DFT results

ZrVSe$_4$ in #4 by DFT (PBEsol) -> unit cell dimension a 5.563 Å, b 6.538 Å, c-axis length 6.559 Å
PdNi$_2$Si$_4$ in #166 by N12 -> electronic density of states near the Fermi level (within about 0.2 eV) 0.278 states/eV per atom
ZrNbFe$_2$P$_2$ in #31 by HSE06 hybrid DFT -> electronic density of states near the Fermi level (within about 0.4 eV) 0.381 states/eV per atom, mixing enthalpy with respect to Pnma ZrFeP and Pnma NbFeP 6.539 meV atom⁻¹
NiCuAl$_2$ in #225, Li$_{Cu}$ defect, 1 in 8 by HISS -> electronic density of states near the Fermi level (within about 0.4 eV) 0.165 states/eV per atom
Ba$_3$Pd$_2$Zn$_4$ in #12, Ni$_{Zn}$ defect (next to 1 Pd and 2 Zn), 1 in 12 by BLYP -> electronic density of states near the Fermi level (within about 0.4 eV) 0.573 states/eV per atom
wurtzite AlAs in P63mc, (11-20) surface, 10.0 Å film by r2SCAN meta-GGA -> ionization potential (IP) 5.7 eV [measured: AlAs (F-43m): ionisation energy 6 eV]
Co2AuTe4 in I41/amd by optB88-vdW -> electronic density of states near the Fermi level (within about 0.4 eV) 0.484 states/eV per atom
WZ InP by r2SCAN+rVV10 -> calculated largest eigenvalue gap in the neighborhood of the Fermi level 1.133 eV, calculated gap between the highest occupied and lowest unoccupied levels 1.133 eV [measured: InP (P63mc): band gap 1.42 eV (nanostructure, 300 K, photoluminescence)]
ordered Cd$_{0.25}$Zn$_{0.75}$Se$_{0.125}$S$_{0.125}$Te$_{0.75}$ in #8 by HSE06 hybrid DFT -> formation energy from the elements -0.7 eV/atom
In$_3$Sn in #221 by DFT-LDA -> calculated band gap 0.0 eV [measured: In3Sn (I4/mmm): band gap 0 eV (a metal, no gap)]
Zr$_4$WZn$_3$ in #123, Al$_{Zn}$ defect (next to 1 W, 5 Zn and 8 Zr), 1 in 12 by HISS -> electronic density of states near the Fermi level (within about 0.4 eV) 0.494 states/eV per atom
Cd3ZnSn2O8 in Pm, neutral O vacancy (site 3 of 8), 28-atom cell, from the pure elements by DFT (PBEsol) -> E$_f$ 3.4 eV
Cs$_3$ClBr$_2$ in #164 by r2SCAN+SOC (remark: doubtful: it includes the strain energy of another functional's geometry) -> formation energy from the elements -2.2 eV/atom
Ruddlesden-Popper Rb$_3$Cd$_2$Cl$_7$ by r2SCAN meta-GGA -> electron effective mass m* 0.45 mₑ
Sr2Au5Al5 in Pmmm, Pd substituting for Au (next to 6 Al), 1 in 10 by r2SCAN+SOC (remark: doubtful: it includes the strain energy of another functional's geometry) -> substitutional energy -0.4 eV
Sc$_5$RhGa$_4$ (1 1 0) surface in #123, 9.3 Å film by HSE06 hybrid DFT -> electronic density of states near the Fermi level (within about 0.2 eV) 0.535 states/eV per atom